| Compound | Symmetry | Case | Method | Remark | Result | lab value |
|---|---|---|---|---|---|---|
| LuF3 | P-3m1, No. 164 | +4.5% shear, axes [1-100] and [11-20] | PBEsol | - | calculated energy band gap 6.48 eV | - |
| AsSb3Se3Te3 | R3m, No. 160 | - | PET-OMat-S (machine-learned potential) | doubtful: it includes the strain energy of another functional's geometry | formation energy -0.14 eV/atom | - |
| Al4P3As | R3m | +6.75% shear strain between [1-100] and [0001] | HSE03 | - | calculated energy band gap 1.63 eV | - |
| Nb2SiS | Imm2, No. 44 | - | revTPSS | doubtful | DOS within ~0.2 eV of EF 0.181 states/eV per atom | - |
| La2PbSnO6 | R-3 | - | MACE-MPA-0 (machine-learned potential) | - | incompressibility 84 GPa | - |
| K2TaNbO6 | Pmm2 | - | HSE06@PBE | - | calculated smallest direct gap 3.977 eV | - |
| ordered Sc0.5In0.5N | R-3m, No. 166 | - | r2SCAN | without LO-TO splitting | ω_max(Γ) 600 cm⁻¹ | - |
| zincblende InSb | - | +1% uniaxial deformation along [111] | r2SCAN+rVV10 | - | strain energy per atom 0.774 meV atom⁻¹; uniaxial stress (tension positive) 0.704 GPa | - |
| NiFeS4 | P2/m, No. 10 | -1% uniaxial deformation along [100] | LDA | - | V/N 13.4 Å^3/atom | - |
| ordered Sc0.25In0.5Al0.25N | C2/m, No. 12 | - | r2SCAN | - | direction-averaged hole mass mh (harmonic mean) 0.488 mₑ | - |
| ZrTiC | R3m | - | PBEsol | doubtful: it includes the strain energy of another functional's geometry | formation energy -0.66 eV/atom | - |
| Co3Pt2Ni3 | P-4m2 | - | LDA | - | V/N 11.3 Å^3/atom | - |
| Sn3Si7 | I-4m2 | -1.5% uniaxial strain along [001] | PBEsol | - | V/N 23.6 Å^3/atom | - |
| ordered GeS0.5Te0.5 | Pm, No. 6 | ε_biax = +0.8% in the (100) plane | PBE | doubtful | strain energy per atom 0.445 meV atom⁻¹ | - |
| ordered NaTa0.5Nb0.5O3 | R3, No. 146 | ε_biax = +1.5% in the (0001) plane | PBE | doubtful | direction-averaged hole mass mh (harmonic mean) 2.866 mₑ | - |
| Ga6P5As | P3m1 | - | PBEsol+D3 | - | formation energy -0.36 eV/atom | - |
| LuScLa2O6 | Pm, No. 6 | - | HSE06 | - | calculated energy band gap 5.24 eV | - |
| InCrO3 | R3c | - | PBE+U | - | largest local spin magnetic moment μ_spin 2.996 μB | InCrO3 (Pnma): ordered moment 2.5 μB (for Cr, 1.5 K, neutron powder diffraction) |
| MgSr2BaGe2O8 | P-3m1, No. 164 | - | HSE06@PBE | - | calculated smallest direct gap 5.467 eV | - |
| RuZrBa2O6 | P4/mmm, No. 123 | - | PBEsol | not the ground state | density 6.811 g/cm³; average distance from each atom to its closest neighbor 2.189 Å; cell parameter a 4.095 Å; c-axis length 8.184 Å; mean distance between the barium site and the 12 closest atoms 2.895 Å | - |
| InY2N3 | P-3m1, No. 164 | - | PBE | - | conduction-band effective mass 0.31 mₑ | - |
| Ag3Sb | Pmm2, No. 25 | - | PBEsol | - | cell parameter a 3.153 Å; length of lattice vector b 4.683 Å; c-axis length 5.104 Å; density 9.814 g/cm³; average distance from each atom to its closest neighbor 2.899 Å; distance from antimony to the closest atom in its first coordination shell 2.932 Å | a = 3.008, b = 4.828, c = 5.214 Å (on the paper's own axes), density 9.74 g/cm³ (dyscrasite) |
| TaVO5 | P2/m | - | r2SCAN | - | calculated smallest direct gap 1.014 eV | - |
| ordered Sn0.5Si0.5O2 | C2/m, No. 12 | +2% biaxial strain parallel to (100), zero out-of-plane strain | LDA | - | calculated energy band gap 2.44 eV | - |
| AlAg2Co2P | P3m1, No. 156 | - | PBE | - | density 7.395 g/cm³; average distance from each atom to its closest neighbor 2.354 Å; cell parameter a 3.948 Å; c-axis length 6.514 Å; mean distance between the phosphorus site and the 4 closest atoms 2.257 Å | - |
| AlGaO3 | Cm, No. 8 | - | SevenNet-0+D3(BJ) (machine-learned potential) | - | V/N 10.1 Å^3/atom | - |
| Nb2BiTaLi4O12 | R3, No. 146 | -3% uniaxial deformation along [0001] | PBEsol | - | cell parameter a 5.221 Å; c-axis length 26.97 Å; density 6.224 g/cm³; average distance from each atom to its closest neighbor 1.949 Å; distance from lithium to the closest atom in its first coordination shell 1.957 Å; first-shell Li bond distance (max.) 2.249 Å | - |
| Fe2GaN3 | Imm2 | +2.4% biaxial strain in the (100) plane, other dimensions held | PBEsol | - | DOS within ~0.2 eV of EF 0.625 states/eV per atom; strain energy per atom 17.52 meV atom⁻¹; direction-averaged in-plane stress σip (positive for tension) 10.95 GPa | - |
| ScBa6Mg | P-6m2, No. 187 | - | PET-MAD-S 1.6 (machine-learned potential) | - | V/N 49.1 Å^3/atom | - |
| Ti2Hf2CN3 | R-3m, No. 166 | +4.5% uniaxial deformation along [0001], cell otherwise fixed | SevenNet-l3i5 (machine-learned potential) | - | strain energy per atom 27.79 meV atom⁻¹; uniaxial stress (tension positive) 17.68 GPa | - |
| Al3P2As | Cm, No. 8 | - | RPBE | doubtful: it includes the strain energy of another functional's geometry | relative energy E_rel (reference: Imm2 ordering) 1.915 meV atom⁻¹ | - |
| ordered Ge0.375Si0.625 | P3m1, No. 156 | -1.5% biaxial strain parallel to (0001), zero out-of-plane strain | Tersoff (force field) | - | softest optical mode frequency at q = 0 (negative if unstable) 81.68 cm⁻¹ | - |